1. LiTaO2 in R3m: DD-RSH-CAM with spin-orbit coupling computed bandgap 2.78 eV
2. zirconium germanate (ZrGeO4) in I41/a: the RPA on formation and cohesion (on r²SCAN's orbitals) RPA cohesive energy 6.10 eV per atom
3. PuNi3-type ThFe3: r²SCAN shear modulus 47 GPa, E-modulus 123 GPa
4. Ti5Ga3 in P63/mcm, no spin: r²SCAN shear modulus 74.3 GPa, E-modulus 186 GPa
5. Ti5Sn in Cmmm, double counting: fixed, bands: r2scan, kelvin: 600: r²SCAN+DMFT at 600 K with a fixed double counting, paramagnetic DMFT spectral gap in the paramagnetic state 0.0 eV, ratio of the DMFT effective mass to the band mass 1.32, Sommerfeld coefficient γ per formula unit from DMFT 16.5 mJ/(mol K²), largest long-time local moment (z component, paramagnetic DMFT) 0.50 μB, largest unscreened (instantaneous) local moment along one axis within DMFT 1.68 μB
6. Al2Zr5N3(10-11) in R-3m: r²SCAN surface formation energy 1.84 J m⁻²
7. Hf2Co17 in R-3m: r²SCAN theoretical density 9.96 g/cm3, cohesive energy 4.95 eV per atom, DOS(EF) 0.68 per eV per atom
8. CaSb2F8 in C2: HSE06 computed minimum direct band gap 6.19 eV
9. cupromolybdite (Cu3Mo2O9), (001) surface: r²SCAN surface formation energy 0.38 J m⁻²
10. BaCaSn(100) in Pnma: r²SCAN+rVV10 surface formation energy 0.67 J m⁻²
11. ThCr2Si2-type LaCo2Si2 in I4/mmm, (102) surface: r²SCAN vacuum work function 4.05 eV
12. bismuth ferrite (BiFeO3) in P4mm: UppASD on a fit to orders in HSE06 T_N used for spin dynamics 386 K, highest magnon frequency at 300 K 10.2 THz, linewidth of the highest-frequency magnons at 300 K 1.7 THz
13. NbCoAl in Cmcm: GGA-PBEsol theoretical density 7.26 g/cm3, energy relative to competing phases 46 meV per atom, DOS(EF) 1.22 per eV per atom
14. RbKS in F-43m: r²SCAN+rVV10 volume per atom 35.8 A^3/atom
15. Mn4SiO4(TeO3)Cl2 in P21/m: r²SCAN+U+rVV10 largest atom-resolved magnetic moment 4.24 μB, Js 0.00 T, ferromagnetic stabilization energy relative to the lowest competing magnetic order -25 meV per magnetic atom
16. Pd2V8O15 in C2/c: r²SCAN largest atom-resolved magnetic moment 1.45 μB, Js 0.45 T, magnitude of the spin polarisation P at the Fermi energy 100 %
17. yttrium(III) telluride (Y2Te3) in Fddd: r²SCAN E_f -1.70 eV per atom
18. Na4SiO4 in P-1: r²SCAN theoretical density 2.71 g/cm3, energy relative to competing phases -72 meV per atom, cohesive energy 4.54 eV per atom [observed: density 2.5 g/cm³]
19. zirconium triselenide (ZrSe3) in P21/m: HSE06, on rev-vdW-DF2's cells HSE06 band gap change under 1% in-plane tensile strain 207 meV
20. KSmO2 in R-3m: HSE06 (remark: 4f levels left out) computed minimum direct band gap 5.42 eV
21. zirconium tin carbide MAX phase: r²SCAN volume per atom 18.1 A^3/atom
22. YSb3Se6 in P21/m: r²SCAN+rVV10 volume per atom 27.7 A^3/atom
23. Sn3Se4(201) in Cmmm: r²SCAN+rVV10 surface formation energy 0.34 J m⁻²
24. wurtzite zinc oxide in P63mc: r²SCAN bulk elastic modulus 150 GPa [observed: bulk modulus 144 GPa]
25. KCuNb3O9 in Pnc2: r²SCAN+U E_f -2.65 eV per atom
26. Fe3Co4Ga in P4/mmm, double counting: fixed, bands: pbesol, kelvin: 600: PBEsol+DMFT at 600 K with a fixed double counting, paramagnetic DMFT spectral gap in the paramagnetic state 0.0 eV, largest long-time local moment (z component, paramagnetic DMFT) 2.45 μB, largest unscreened (instantaneous) local moment along one axis within DMFT 2.70 μB
27. Sr2Nb5O9(001) in P4/mmm: r²SCAN surface formation energy 1.16 J m⁻²
28. Sb2AsSe2 in C2/m: r²SCAN+rVV10 E_f -0.20 eV per atom
29. NdFe2Ge2 in I4/mmm, (104) surface: r²SCAN surface formation energy 1.30 J m⁻²
30. magnesium antimonate (MgSb2O6) in Pbcn: HSE06 computed minimum direct band gap 2.64 eV, theoretical density 5.96 g/cm3, energy relative to competing phases 108 meV per atom [observed: MgSb2O6 (P42/mnm): optical gap 4.3 eV (powder, optical); MgSb2O6 (bystromite, P42/mnm): density 5.7 g/cm³]
31. nickel(II) sulfate (NiSO4) in Cmcm: HSE06 E_f -1.50 eV per atom [observed: formation enthalpy -213 kcal/mol (298 K, dissociation pressure)]
32. Na2H4Te2O7 in P-1: r²SCAN shear modulus 15 GPa, E-modulus 38 GPa